Compound, Space group, System, Theory, Remark, Result, measured
BiTeCl, -, "atomically thin sheet, uniaxial strain of +0.8% parallel to the shortest primitive vector", SevenNet-0 (machine-learned potential), -, "energy relative to the unstrained cell 0.189 meV/atom; uniaxial stress, positive in tension 0.139 N/m", -
AlInO3, "Pm-3m, #221", -, r2SCAN, -, Poisson's ratio (Hill average) 0.285; longitudinal speed of sound in a polycrystal 7.324 km/s; transverse speed of sound in a polycrystal 4.016 km/s; elastic Debye temperature 621.8 K, -
HgCd3S2Se2, P3m1, "+2% biaxial strain in the (0001) plane, other dimensions held", HSE06, -, computed smallest direct gap 0.825 eV, -
rhombohedral CrCl3, "R-3, #148", "ε_[11-20] = -2.25%, uniaxial", rVV10, -, "largest spin moment on one atom 2.627 μB; energy relative to the unstrained cell 2.275 meV/atom; uniaxial stress, positive in tension -1.462 GPa", "unstrained CrCl3 (R-3): ordered moment = 2.86 μB (single crystal, for Cr, 5.5 K, single-crystal neutron diffraction)"
ZrMgLi2O4, "I-4m2, #119", "ε_[001] = +1.6%, uniaxial", rigid-ion Morse (force field), -, "energy relative to the unstrained cell 0.665 meV/atom; uniaxial stress, positive in tension 1.298 GPa", -
SnGeS2Se2, Pm, -, PBE+D3(BJ), without LO-TO splitting, top optical phonon 328 cm⁻¹, -
NbTaAgNaO6, "R3, #146", -, HSE06@PBE, -, computed band gap 4.76 eV, -
W2TaN3, "P-62c, #190", "(0001) biaxial strain, ε = +2.4%", r2SCAN, -, density of states within about 0.4 eV of the Fermi level 0.476 states/eV per atom, -